zircon-type YbAsO4: calculated and measured properties

Lattice constant a: calculated: HSE06 6.949 Å | experiment: 6.971 Å (293 K, diffraction); 6.971 Å (diffraction); 6.972 Å (zircon)
Lattice constant c: calculated: HSE06 6.221 Å | experiment: 6.244 Å (zircon)
Volume: calculated: r²SCAN 12.52 Å³/atom; MACE-MPA-0 (machine-learned potential) 14.21 Å³/atom; HSE06 12.51 Å³/atom; PBEsol 12.53 Å³/atom | experiment: 12.64 Å³/atom (293 K, diffraction)